Benchmark for hexagonal Sc3In (P63/mmc)

Volume
- expt.: 23.13 Å³/atom (diffraction)
- calculated, optB86b-vdW: 22.58 Å³/atom
- calculated, vdW-DF3-opt2: 22.51 Å³/atom
- calculated, optB88-vdW: 22.75 Å³/atom
- calculated, OFR2: 22.77 Å³/atom
- calculated, DFT-PBEsol: 22.32 Å³/atom
- calculated, BLYP: 23.9 Å³/atom
- calculated, DFT-r2SCAN: 23.14 Å³/atom
- calculated, DFT-PBE: 23.29 Å³/atom
- calculated, DFT (LDA): 21.36 Å³/atom
- calculated, r2SCAN+rVV10: 22.92 Å³/atom
- calculated, B3LYP: 23.5 Å³/atom
- calculated, DFT-HSE06: 23.45 Å³/atom
- calculated, vdW-DF2: 24.11 Å³/atom
- calculated, PBE0: 23.14 Å³/atom

Lattice constant a
- expt.: 6.421 Å (D0_19)
- expt.: 6.42 Å (X-ray diffraction)
- calculated, DFT (LDA): 6.241 Å
- calculated, PBE0: 6.389 Å
- calculated, optB86b-vdW: 6.351 Å
- calculated, B3LYP: 6.422 Å
- calculated, DFT-PBE: 6.436 Å
- calculated, DFT-HSE06: 6.4 Å
- calculated, DFT-r2SCAN: 6.435 Å
- calculated, r2SCAN+rVV10: 6.379 Å
- calculated, rVV10: 6.416 Å
- calculated, DFT-PBEsol: 6.332 Å
- calculated, vdW-DF-cx: 6.335 Å
- calculated, optB88-vdW: 6.362 Å
- calculated, r2SCAN+D3: 6.358 Å
- calculated, r2SCAN+D4: 6.381 Å

Lattice constant c
- expt.: 5.18 Å (X-ray diffraction)
- expt.: 5.183 Å (diffraction)
- calculated, B3LYP: 5.265 Å
- calculated, RPBE: 5.282 Å
- calculated, DFT-PBEsol: 5.141 Å
- calculated, DFT-HSE06: 5.237 Å
- calculated, r2SCANh: 5.222 Å
- calculated, PBE+D3: 5.142 Å
- calculated, HSEsol: 5.187 Å
- calculated, r2SCAN+D3: 5.18 Å
- calculated, r2SCAN+D4: 5.198 Å
- calculated, DFT (LDA): 5.067 Å
- calculated, LAK: 5.289 Å
- calculated, DFT-PBE: 5.198 Å
- calculated, revPBE: 5.265 Å
- calculated, PBE0: 5.237 Å

Density
- expt.: 4.38 g/cm³ (hexagonal)
- calculated, r2SCAN+rVV10: 4.52 g/cm³
- calculated, DFT-r2SCAN: 4.48 g/cm³
- calculated, DFT-PBE: 4.45 g/cm³

Debye temperature
- expt.: 343 K (from elastic constants, sound velocity)
- calculated, DFT-PBE: 343 K
- calculated, DFT-r2SCAN: 357 K
- calculated, B3LYP: 346 K
- calculated, vdW-DF3-opt2: 346 K
- calculated, r2SCAN+D3: 365 K
- calculated, BLYP: 319 K
- calculated, r2SCAN+D4: 361 K
- calculated, vdW-DF2: 322 K
- calculated, DFT (LDA): 345 K
- calculated, DFT-PBEsol: 351 K
- calculated, MS2: 363 K
- calculated, PBE+D3: 359 K
- calculated, PBE0: 356 K
- calculated, DFT-HSE06: 367 K

Net moment
- expt.: 0.038 μB (saturation moment per atom, approximate)
- expt.: 0.03 μB (saturation moment per atom)
- expt.: 0.0413 μB (saturation moment per atom)
- expt.: 0.045 μB (saturation moment per atom, hexagonal)
- calculated, DFT-r2SCAN: 0.47 μB/atom
- calculated, rev-vdW-DF2: 0.338 μB/atom
- calculated, HSEsol: 0.425 μB/atom
- calculated, DFT-HSE06: 0.458 μB/atom
- calculated, DFT (LDA): 0.212 μB/atom
- calculated, DFT-PBE: 0.357 μB/atom
- calculated, DFT-PBEsol: 0.335 μB/atom
- calculated, revPBE+D3: 0.383 μB/atom
- calculated, r2SCAN+D4: 0.47 μB/atom
- calculated, PBE0: 0.378 μB/atom
- calculated, r2SCAN+rVV10: 0.468 μB/atom
- calculated, revPBE: 0.383 μB/atom
- calculated, vdW-DF2: 0.323 μB/atom
- calculated, r2SCANh: 0.487 μB/atom